Calculated properties

Compound, Space group, Case, Functional, Remark, Result, lab value
CFe2(010) surface, #57, 4.9 Å film, DFT-HSE06, doubtful: it includes the strain energy of another functional's geometry, surface energy 2.41 J/m2, -
CNbV(010) surface, #12, 7.5 Å film, HISS, -, density of states within about 0.2 eV of the Fermi level 0.422 states/eV per atom, -
CoGaHfNi(110) surface, #216, 6.3 Å film, DFT-HSE06, -, work function 4.18 eV, -
O5TaV, #62, "ruthenium substituting for vanadium, 1 in 4", DFT-HSE06, doubtful, calculated widest gap near the Fermi level 1.372 eV, -
CrB-type BV(100) surface, -, 9.0 Å film, DFT-HSE06, doubtful: it includes the strain energy of another functional's geometry, surface energy 4.86 J/m2, -
Sc3Ru2Pt, P-3m1, "neutral Ru-on-Sc antisite (next to 4 Pt and 4 Ru), 36-atom cell", DFT-r2SCAN, -, mean outward shift of the defect site's first shell of neighbours -0.038 Å; largest shift of a host atom 0.097 Å, -
CdCr2H4K2O10, #2, -, DFT-HSE06, -, calculated widest gap near the Fermi level 4.311 eV; calculated gap between filled and empty levels 4.311 eV, -
Ir3Nb2Ru, #10, -, DFT-PBEsol, doubtful: it relaxed to a cell whose proportions differ from the given one's by over 8%, calculated band gap 0.00 eV, -
kesterite Cu2ZnSnSe4, I-4, "Ir substituting for Sn, 12.5% Ir", DFT (LDA), doubtful, net spin moment of the cell 0.008 μB; largest spin moment on one atom 0.002 μB, -
BaHfN2, #129, "titanium substituting for hafnium, 1 in 8", SevenNet-l3i5 (machine-learned potential), -, substitution energy 0.41 eV, -
PbSnSe2, P2/m, "P substituting for Se (site 4 of 4), 1 in 16", DFT-r2SCAN, doubtful: it includes the strain energy of another functional's geometry, substitution energy 0.97 eV, -
Pb3CdS2Se2, R-3m, "(11-20) surface, 10.4 Å film", SCAN+rVV10, -, electron affinity 4.18 eV, -
As3Fr8Pd4Sb, #44, -, DFT-PBEsol, -, volume 37.7 Å³/atom, -
C5Ta2Ti4(110) surface, #12, 13.3 Å film, DFT-HSE06, -, work function 2.97 eV, -
AsLaPt, #194, "neutral antisite platinum on the arsenic sublattice, 36-atom cell", DFT-PBEsol, -, density of states within about 0.4 eV of the Fermi level 0.330 states/eV per atom, -
Pb3S2Se(100) surface, #71, 8.4 Å film, HISS, -, electron affinity 3.15 eV, -
ordered HfS1.5Se0.5, #156, -, GW (G0W0 from PBEsol), -, calculated widest gap near the Fermi level 1.437 eV; calculated gap between filled and empty levels 1.437 eV, -
orthorhombic CuGeO3, #51, "aluminum substituting for copper, 1 in 8", HSE06+D3(BJ), "not the ground state; doubtful: the moment doesn't fit the electron count, so bands are partly filled on this k-mesh", calculated widest gap near the Fermi level 2.888 eV; calculated gap between filled and empty levels 0.000 eV; net spin moment of the cell 6.25 μB; largest spin moment on one atom 0.779 μB, "undoped CuGeO3 (Pmma): optical gap 3.5 eV (roughly, at an unstated temperature, from the absorption edge)"
AuKPRb, #11, -, DFT-r2SCAN, -, lattice constant a 6.155 Å; lattice constant b 6.315 Å; lattice constant c 6.392 Å, -
FeLa2RuSi4, #38, "neutral antisite iron on the silicon sublattice (site 2 of 4), 32-atom cell, from the pure elements", DFT-PBEsol, -, formation energy 2.54 eV, -
Ag2Ba2Cu2S3Se, #8, -, DFT-PBEsol, -, bulk modulus 58 GPa, -
Pd2SnTi, -, "(110) film, about 9 Å thick, with Fe for the outermost Pd", DFT-r2SCAN, doubtful, work function 4.32 eV, -
Au2Pd3Sr, #191, "neutral native palladium interstitial, 36-atom cell", r2SCAN+SOC, -, density of states within about 0.4 eV of the Fermi level 0.558 states/eV per atom, -
Ag2Cu3, #69, -, EAM (force field), -, volume 14.4 Å³/atom, -
AlGa6N7, #8, "neutral gallium vacancy (site 1 of 6), 28-atom cell", DFT-PBEsol, -, net spin moment of the cell 3 μB; largest spin moment on one atom 0.528 μB, -
AlLaNiPt, #160, "gallium substituting for aluminum, 1 in 8", HSE12s, -, density of states within about 0.4 eV of the Fermi level 0.483 states/eV per atom, -
InS3Sc, #36, "sheet, 2 layers", r2SCAN+D3(BJ), -, ionization potential 6.72 eV, -
CdHg3Te5Zn, #44, -, DFT-HSE06, -, calculated band gap 0.52 eV, -
AuIn2Pd5, #139, "neutral palladium vacancy (next to 4 In and 8 Pd), 32-atom cell, from the pure elements", DFT-r2SCAN, -, formation energy 1.30 eV, -
ordered In0.75Ga0.25P, #160, "selenium substituting for phosphorus (site 4 of 8), 1 in 24", DFT-r2SCAN, -, substitution energy 0.41 eV, -
Ba2Se4Ti, #11, -, DFT-HSE06, -, calculated widest gap near the Fermi level 2.752 eV; calculated gap between filled and empty levels 2.752 eV, -
Sc2Sn, P4/nmm, -, DFT-PBEsol, -, volume 23.0 Å³/atom, -